DFT results

| formula | symmetry | method | remark | result | experiment |
|---|---|---|---|---|---|
| TlInCdGeTe4 | I222 | B3LYP+SOC | - | calculated band gap 0.9 eV | - |
| Pt₃Fe | I4/mmm, #139 | r²SCAN | - | formation energy -0.3 eV/atom | Pt3Fe (Pm-3m): formation enthalpy -0.2145 eV/atom (high-temperature direct synthesis calorimetry) |
| ZrHfS₂Se₂ | P2/m, #10 | r2SCAN+rVV10 | doubtful: it includes the strain energy of another functional's geometry | formation energy -1.7 eV/atom | - |
| Ti4Ru | I4/m | SevenNet-0 (machine-learned potential) | - | formation energy -0.3 eV/atom | - |